rhombohedral Sb2SeTe2 [No. 160] / r2SCAN+D4 / theoretical band gap 0.43 eV; vs experimental value: Sb2SeTe2 (R-3m): band gap = 0.34 eV (296 K, optical transmission)
rhombohedral GeTiO3 [No. 148] / DFT (LDA) / volume 13.1 Å³/atom
rhombohedral KTiS2 [No. 166], (11-20) face, film 3.7 angstroms in thickness / DFT (PBEsol) / ionization energy 3.38 eV
Ni3Te2 [P21/m] / DFT (r2SCAN) / formation energy -0.15 eV/atom
perovskite gadolinium scandium oxide, (100) face, film 11.5 angstroms in thickness / MACE-MPA-0 (machine-learned potential) / surface energy 1.20 J/m2
ZnBi2Se4 [R-3m], sheet, 2 layers / PBE+D3(BJ) / electron affinity 4.75 eV
trigonal Hg3S2Te [No. 156], (11-20) face, film 4.4 angstroms in thickness / hybrid DFT (HSE06) / ionization energy 5.83 eV
byströmite (magnesium antimonate), neutral Sb antisite on the Mg site (Sb(Mg)), cell size N_atoms = 36 / LAK / theoretical widest gap near the Fermi level 1.183 eV / theoretical gap between filled and empty levels 0.000 eV; vs experimental value: undoped MgSb2O6 (P42/mnm): optical gap = 4.3 eV (powder, optical)
tetragonal RbLaRu2O6 [No. 123], neutral O monovacancy (V(O)) (site 3 of 3), cell size N_atoms = 30 / DFT (PBE) / density of states within about 0.4 eV of the Fermi level 0.633 states/eV per atom / spin polarisation near the Fermi level -11.22 %
trigonal YSc2N3 [No. 164], (10-10) face, film 11.3 angstroms in thickness / DFT (PBEsol) / mean distance to the nearest neighbour 2.130 Å / distance between the film's outermost nuclei 9.763 Å / shortest distance between two atoms 1.983 Å
stishovite (silicon dioxide), (001) face, film 5.4 angstroms in thickness / PW91 (remark: doubtful: it includes the strain energy of another functional's geometry) / surface energy 0.73 J/m2; vs experimental value: SiO2 (phase not stated): mean surface energy = 0.287 J/m²
2H-carborundum [No. 186], neutral interstitial H atom (H(i)), 48-atom simulation cell, C-rich chemical potentials / PET-OMat-S (machine-learned potential) / formation energy 2.65 eV